Simulation summary

When YSc$_{2}$Ga$_{4}$ (I4/mmm) is calculated with r2SCAN, the E$_{form}$ is -0.67 eV atom⁻¹.
When C$_{10}$H$_{6}$AgNO$_{2}$ (P-1) is calculated with r²SCAN+rVV10, the E$_{form}$ is -0.15 eV atom⁻¹.
When SmPtF$_{7}$ (P2$_{1}$/c) is calculated with r2SCAN, the E$_{form}$ is -2.85 eV atom⁻¹.
We ran r2SCAN on SrLaRh$_{2}$N$_{2}$ (P-4m2) and found that its E$_{form}$ is -0.86 eV atom⁻¹.
When Na$_{2}$CaPd$_{2}$O$_{6}$ (C2/m) is calculated with r2SCAN, the E$_{form}$ is -1.41 eV atom⁻¹.
We ran r2SCAN on AgInSn (P1) and found that its E$_{form}$ is 0.06 eV atom⁻¹.
When PdCu$_{3}$Zn$_{4}$ (I4/mmm) is calculated with r2SCAN, the E$_{form}$ is -0.22 eV atom⁻¹.
We ran r²SCAN+U on TlPu2O6 (P312) and found that its E$_{form}$ is -2.40 eV atom⁻¹.
When TaSbO4 (Pna21) is calculated with r2SCAN, the E$_{form}$ is -2.42 eV atom⁻¹.
When Cs$_{2}$NdTbS$_{4}$ (P-3m1) is calculated with r²SCAN+rVV10, the E$_{form}$ is -2.15 eV atom⁻¹.
We ran r2SCAN on FeNi3As2 (P-1) and found that its E$_{form}$ is -0.15 eV atom⁻¹.
When Sc$_{2}$ZnIn$_{3}$ (Fmmm) is calculated with r2SCAN, the E$_{form}$ is -0.41 eV atom⁻¹.
We ran r²SCAN+rVV10 on Rb$_{3}$Ce$_{3}$InSe$_{8}$ (R-3m) and found that its E$_{form}$ is -1.69 eV atom⁻¹.
We ran r²SCAN+rVV10 on Sr$_{4}$NpN$_{4}$ (C2/m) and found that its E$_{form}$ is -1.10 eV atom⁻¹.
We ran r2SCAN on RaSrInSbO6 (F-43m) and found that its E$_{form}$ is -2.34 eV atom⁻¹.
We ran r2SCAN on Y2MgS3 (I4/mmm) and found that its E$_{form}$ is -2.02 eV atom⁻¹.
When Ca2MnNb2O8 (C2/c) is calculated with r²SCAN+U, the E$_{form}$ is -3.02 eV atom⁻¹.
When Ti$_{3}$Nb$_{4}$V$_{2}$ (P-1) is calculated with r2SCAN, the E$_{form}$ is 0.05 eV atom⁻¹.
We ran r2SCAN on Sr$_{2}$AlSi (Amm2) and found that its E$_{form}$ is -0.42 eV atom⁻¹.
When BaRh$_{2}$B$_{2}$N (I4/mmm) is calculated with r2SCAN, the E$_{form}$ is -0.76 eV atom⁻¹.
When ordered Zr$_{0.75}$Ti$_{0.25}$Se$_{2}$ (R-3m) is calculated with r²SCAN+rVV10, the E$_{form}$ is -1.48 eV atom⁻¹.
We ran r2SCAN on Mn3NiAs4 (P2/m) and found that its E$_{form}$ is -0.36 eV atom⁻¹.
When Mg$_{6}$CuIn$_{2}$ (P-62m) is calculated with r2SCAN, the E$_{form}$ is -0.11 eV atom⁻¹.
When BiRh(SeO$_{3}$)$_{3}$ (P2$_{1}$2$_{1}$2$_{1}$) is calculated with r2SCAN, the E$_{form}$ is -0.94 eV atom⁻¹.
We ran r2SCAN on HfRuSi (Ima2) and found that its E$_{form}$ is -0.99 eV atom⁻¹.
We ran r2SCAN on Sc$_{4}$Zr$_{2}$N$_{3}$S$_{3}$ (C2/c) and found that its E$_{form}$ is -2.04 eV atom⁻¹.
When Li$_{2}$Ca$_{3}$Al (P-3m1) is calculated with r2SCAN, the E$_{form}$ is -0.10 eV atom⁻¹.
We ran r2SCAN on Ca$_{3}$PdP$_{2}$ (Pnma) and found that its E$_{form}$ is -1.20 eV atom⁻¹.
We ran r²SCAN+U on Cs3CrF7 (Pbam) and found that its E$_{form}$ is -2.98 eV atom⁻¹.
When Sr$_{2}$Au$_{3}$GaGe$_{4}$ (P-4m2) is calculated with r2SCAN, the E$_{form}$ is -0.50 eV atom⁻¹.
Experiment gives ThGa2 (I41/amd) a formation enthalpy of -165.3 kJ/mol (298.15 K, high-temperature gallium solution calorimetry). We ran r2SCAN on ThGa$_{2}$ (I4$_{1}$/amd) and found that its E$_{form}$ is -0.74 eV atom⁻¹.
When InGa$_{14}$Sn (Amm2) is calculated with r2SCAN, the E$_{form}$ is 0.10 eV atom⁻¹.